Simulation summary

Q: What does DFT-PBEsol give for rhombohedral BiZnF6 [R-3] (+2.4% strain applied along the [0001] axis)?
A: The N(E) within ~0.2 eV of EF is 0.247 states/eV per atom, the elastic strain energy is 1.277 meV atom⁻¹ and the uniaxial stress (tension positive) is 0.879 GPa.

Task: estimate the AM05 result for trigonal Zn6SSe5 [P3m1].
Answer: θD from elastic constants 264.5 K

Task: estimate the PET-OMat-S (machine-learned potential) result for orthorhombic RhMnLiO4 [Imma] (-2% strain applied along the [100] axis).
Answer: volume 10.6 Å^3/atom

Q: What does DFT-PBEsol give for monoclinic BiMn2CuSe4 [Cm] (-2% strain applied along the [010] axis) (remark: doubtful: the gap is so narrow that the bands may be inverted)?
A: The orientationally averaged effective hole mass (harmonic average) is 0.944 m₀.

Q: What does PBE+D3(BJ) give for lithium formate monohydrate (LiCH3O3) ((001) plane strained biaxially by -1%) (remark: doubtful)?
A: The unit-cell parameter b is 6.333 angstrom.
When LiCH3O3 (Pna21) is measured, a = 9.986, b = 6.488, c = 4.852 Å (single crystal, 290 K, single-crystal X-ray diffraction, on the paper's own axes).

Q: What does DFT-PBEsol give for orthorhombic Nb2TaK3O9 [Amm2] ((100) plane strained biaxially by +3%)?
A: The effective mass of electrons is 0.56 m₀.

Q: What does DFT-PBE give for trigonal NbHfCN [P3m1]?
A: The E_f is -0.73 eV atom⁻¹.

Task: estimate the DFT-r2SCAN result for hexagonal MnTe (manganese telluride) [P63/mmc].
Answer: maximum local spin moment 4.297 μ_B
Experiment gives MnTe (P63/mmc) an ordered moment of 4.8 μB (hexagonal NiAs type, for Mn, neutron diffraction).

Q: What does PBE+D3(BJ) give for trigonal ordered WSe1.5Te0.5 [P3m1] ((0001) plane strained biaxially by +1%)?
A: The volume is 21.2 Å^3/atom.

Q: What does CHGNet 0.3.0 (machine-learned potential) give for orthorhombic PbHfO3 (lead hafnate) [Pbam] (-0.5% strain applied along the [010] axis)?
A: The volume is 14.3 Å^3/atom.
Measurements on unstrained PbHfO3 (Pbam) find a volume of 13.97 Å³/atom (diffraction).

Task: estimate the DFT-HSE06 result for PbZn4SeTe4 [R3m].
Answer: calculated energy band gap 0.98 eV

Q: What does PBE+D2 give for CdCl2-type magnesium chloride (+2.4% equibiaxial strain in (0001), other strain components zero) (remark: without LO-TO splitting)?
A: The highest Γ-point phonon frequency is 320 cm-1.

Task: estimate the MACE-MPA-0 (machine-learned potential) result for L10 AuAg [P4/mmm] (+3% uniaxial strain along [100], other dimensions held) (remark: without LO-TO splitting).
Answer: highest Γ-point phonon frequency 126 cm-1

Q: What does DFT-PBEsol give for monoclinic ordered Ge0.5Sn0.5O2 [P21/m]?
A: The E_f is -1.67 eV atom⁻¹.

Q: What does DFT-PBE give for tetragonal BAlSb2 [P-4m2] (remark: doubtful)?
A: The elastic tensor component C13 is 43.32 GPa, the elastic tensor component C33 is 124.9 GPa and the elastic tensor component C44 is 49.48 GPa.

Task: estimate the PBEsol+D3 result for monoclinic BaB2S4 [Cc] ((100) plane strained biaxially by +2.4%).
Answer: elastic strain energy 6.166 meV atom⁻¹ and ⟨σ∥⟩ (tension positive) 1.919 GPa

Q: What does rVV10 give for gamma-gallium selenide [R3m] (remark: doubtful: it includes the strain energy of another functional's geometry)?
A: The E_f is -0.55 eV atom⁻¹.
Experimentally, GaSe (P-6m2) has a formation enthalpy of -0.824 eV/atom (298 K).

Task: estimate the SevenNet-l3i5 (machine-learned potential) result for tetragonal NbTa3HfC5 [I4mm].
Answer: elastic tensor component C44 125.4 GPa

Task: estimate the DFT-PBEsol result for rhombohedral TiSiC2 [R3m] (+0.8% strain applied along the [11-20] axis).
Answer: orientationally averaged effective hole mass (harmonic average) 1.356 m₀, elastic strain energy 0.663 meV atom⁻¹ and uniaxial stress (tension positive) 2.283 GPa

Task: estimate the DFT-r2SCAN result for BiSbO4 [P21/c].
Answer: volume 14.7 Å^3/atom
In the lab, BiSbO4 (C2/c) shows a volume of 12.86 Å³/atom (293 K, diffraction).

Q: What does MACE-MPA-0 (machine-learned potential) give for trigonal ordered CdS0.5Te0.5 [P3m1]?
A: The lowest optical phonon frequency at Γ (imaginary shown as negative) is 35.82 cm-1.

Task: estimate the PET-OMat-S (machine-learned potential) result for monoclinic Ga4As2NSb [Pm].
Answer: E_f -0.13 eV atom⁻¹

Task: estimate the DFT-PBE result for orthorhombic Bi2Cu3Ag3 [Pmm2].
Answer: volume 19.2 Å^3/atom

Q: What does DFT-PBEsol give for tetragonal ordered AlAs0.5Sb0.5 [P-4m2] ((001) plane strained biaxially by +3%) (remark: without LO-TO splitting)?
A: The highest Γ-point phonon frequency is 338 cm-1.

Task: estimate the DFT-PBE result for a freestanding sheet of Mo3SSe5.
Answer: length of lattice vector a 3.297 angstrom, unit-cell parameter b 17.12 angstrom, average nearest-neighbor distance ⟨dNN⟩ 2.496 angstrom and height difference Δz between the highest and lowest atoms 3.404 angstrom

Task: estimate the PBE0@PBE result for monoclinic MoWS2Se2 [Cm] ((100) plane strained biaxially by -0.5%).
Answer: calculated energy band gap 1.92 eV
In the lab, MoWS2Se2 (alloy, P63/mmc) shows an optical gap of 1.74 eV (nanostructure, UV-Vis absorbance).

Task: estimate the MACE-MPA-0+D3(BJ) (machine-learned potential) result for V2Mo2O11 [R-3m] (-1.5% uniaxial strain along [0001]).
Answer: elastic strain energy 0.340 meV atom⁻¹ and uniaxial stress (tension positive) -0.448 GPa

Task: estimate the SCAN result for monoclinic Ta3SbO10 [Pm].
Answer: calculated smallest valence-to-conduction band gap at the same k-point 2.043 eV

Task: estimate the DFT-HSE06 result for monoclinic FeRuAl2O6 [C2/m].
Answer: maximum local spin moment 3.762 μ_B

Task: estimate the DFT-PBE result for hexagonal AlLu2As3 [P-6m2] (remark: doubtful: it includes the strain energy of another functional's geometry).
Answer: E_f -0.87 eV atom⁻¹

Q: What does DFT-HSE06 give for a freestanding sheet of ordered As2Se1.5S1.5 (+1% uniaxial strain along the shortest lattice vector) (remark: doubtful)?
A: The ionisation energy is 6.25 eV.

Q: What does DFT-PBEsol give for orthorhombic ZrPb2GeO6 [Amm2] ((100) plane strained biaxially by -3.6%) (remark: without LO-TO splitting)?
A: The highest Γ-point phonon frequency is 714 cm-1.